β-Si3N4 (space group P63/m), (0001) surface, 7.3 Å film
functional: DFT (PBE)
surface energy: 2.72 J m-2
lab value: Si3N4 (phase not stated): mean surface energy = 1.8 J/m² (clean powder surface)

hafnium zirconium titanium nitride HfZr3TiN5 (space group Imm2)
functional: PET-MAD-S 1.6 (machine-learned potential)
bulk modulus K: 217 GPa

copper (Cu), (111) film, t ≈ 8 Å, outermost Cu atoms replaced with Au
functional: r2SCAN meta-GGA
density of states within about 0.2 eV of the Fermi energy: 0.267 states/eV per atom

ferroelectric lithium metaniobate (space group R3c), Mn_Li, doped with 25% manganese
functional: DFT (PBE)
remark: doubtful: the moment doesn't fit the electron count, so bands are partly filled on this k-mesh
total spin magnetic moment of the cell: 4.214 Bohr magnetons
largest atomic spin magnetic moment: 3.935 Bohr magnetons

karrooite (MgTi2O5) (space group Cmcm)
functional: SevenNet-0 (machine-learned potential)
mean atomic volume: 11.7 Å^3/atom
lab value: volume = 11.37 Å³/atom (diffraction)

Re3As2S3 (space group P-62m), V_Re[0], cell size N_atoms = 24
functional: DFT (PBEsol)
mean outward relaxation of the nearest neighbours around the defect: 0.016 Å
displacement d_max of the most displaced host atom: 0.106 Å

YScInN3 (space group Imm2), (010) surface, 4.7 Å film
functional: PET-OMat-S (machine-learned potential)
surface energy: 0.81 J m-2

In2CS (space group R3m)
functional: MACE-MPA-0 (machine-learned potential)
mean atomic volume: 21.3 Å^3/atom

barium strontium zirconium oxide BaSrZr2O6 (space group I-42m)
functional: DFT (PBE)
enthalpy of formation: -3.29 eV per atom

cesium cadmium mercury fluoride Cs2CdHgF6 (space group Fm-3m), V_Cs[0], cell size N_atoms = 30
functional: DFT (PBE)
mean outward relaxation of the nearest neighbours around the defect: 0.080 Å
displacement d_max of the most displaced host atom: 0.122 Å

MgZnSSe (space group P3m1), V_Se[0] (site 4 of 4), 48-atom supercell, referenced to the pure elements
functional: DFT (PBE)
ΔEf: 3.42 eV

lanthanum yttrium aluminum oxide La2YAlO6 (space group R-3), N_O, doped with 8.33% nitrogen
functional: PBE0@PBE
calculated largest energy gap near the Fermi level: 3.760 eV
calculated E_LUMO − E_HOMO: 2.429 eV
total spin magnetic moment of the cell: 1 Bohr magnetons
largest atomic spin magnetic moment: 0.262 Bohr magnetons

platinum palladium telluride PtPdTe4 (space group P2_1/c), (001) facet, thickness t = 9.9 Å
functional: DFT (PBEsol)
average nearest-neighbor distance: 2.684 Å
film thickness (nucleus to nucleus): 8.366 Å
minimum nearest-neighbour distance: 2.651 Å

Co2Pd (space group P-6m2)
functional: DFT (PBEsol)
density of states within about 0.4 eV of the Fermi energy: 1.041 states/eV per atom
spin polarisation of the electronic states near the Fermi level: -65.27 %
largest atomic spin magnetic moment: 1.890 Bohr magnetons

intermetallic RuNiAl3 (space group I4mm), V_Ru[0], cell size N_atoms = 25
functional: DFT (PBEsol)
density of states within about 0.4 eV of the Fermi energy: 0.365 states/eV per atom

tantalum lead sulfide TaPbS2 (space group P6_3/mmc), Ga_Pb, doped with 25% gallium
functional: r2SCAN meta-GGA
density of states within about 0.4 eV of the Fermi energy: 0.319 states/eV per atom